Simulation summary

Formula & Space group & Case & Functional & Result & expt. \\
\hline
ordered AgGaTe1.5S0.5 & C2, #5 & neutral Te vacancy, Te-rich & r2SCAN+rVV10 & energy of formation 2.21 eV & - \\
LaBa3O4 & C2/m, #12 & - & r2SCAN & formation energy from the elements -2.81 eV per atom & - \\
MgBa2SeO6 & Fm-3m, #225 & - & r2SCAN & average volume per atom 12.6 Å³/atom & - \\
Ti5P3 (010) & Pnma, #62 & - & r2SCAN & E_surf 1.67 J/m² & - \\
NaNdO2 & R-3m & - & r2SCAN & average volume per atom 15.4 Å³/atom & - \\
Hf6N & P-31m, #162 & isolated Nb solute atom & r2SCAN & niobium heat of solution 0.50 eV; Nb dissolution enthalpy under solute-saturated conditions 0.50 eV; volume change per Nb solute atom -4.1 Å^3 & - \\
magnesium bromide & P-3m1, #164 & - & r2SCAN+rVV10 & modulus of rigidity (G) 12 GPa; E 31 GPa & - \\
LiSnBr3 & R3c & (10-14) surface & r2SCAN+rVV10 & E_surf 0.23 J/m² & - \\
HfMgB4 (0001) & P6/mmm, #191 & - & RPBE & DFT (RPBE) adsorption energy for N* 0.88 eV & - \\
AlCuSiSe4 & I-4, #82 & - & an optimally tuned hybrid (PBE-based) & tuned fraction of short-range exact exchange 34.0 %; spread Ω of the Wannier function used in the optimal tuning 2.31 Å² & - \\
Mo16YO44 & R-3, #148 & - & r2SCAN & formation energy from the elements -2.20 eV per atom & - \\
FeMn2Ge5 & P-4n2, #118 & isolated Si solute atom & r2SCAN & enthalpy of solution of Si substituting for Ge -0.29 eV; ΔH_sol(Si on Ge site) at saturation 0.29 eV; ΔV per Si-for-Ge substitution -5.5 Å^3 & - \\
La3Si6N11 & P4bm & - & r2SCAN+rVV10 & average volume per atom 12.5 Å³/atom & volume = 12.59 Å³/atom (293 K, diffraction) \\
Co2BiO6 (11-22) & P-31m, #162 & - & r2SCAN+rVV10 & E_surf 1.17 J/m² & - \\
PdSiSe3 & C2/m & - & r2SCAN & bulk elastic modulus 15 GPa & - \\
Ag2CdSiTe2Se2 & C2 & - & r2SCAN with spin-orbit coupling & r2SCAN overall share of valence-band-edge spins along a single axis 94 %; conduction-band-edge spin splitting calculated with r²SCAN 5 meV; linear-in-k spin-splitting parameter of the conduction band edge from r²SCAN 0.36 eV Å; relative weight of the Rashba component in the r2SCAN conduction-band-edge spin texture 99 %; single-axis share of the spin texture at the conduction band minimum in r²SCAN 59 %; r2SCAN overall share of conduction-band-edge spins along a single axis 59 % & - \\